TeO2 [Fdd2, no. 43], (010) face, 13.2 Å slab; HSEsol+SOC; calculated direct band gap: 4.677 eV; vs lab value: bulk TeO2 (alpha-TeO2 (paratellurite), P41212): smallest direct gap 3.79 eV (powder, diffuse reflectance spectroscopy)
Na2CdSiSe4 [I-4, no. 82], (100) face, 6.7 Å slab; HSEsol; calculated direct band gap: 2.887 eV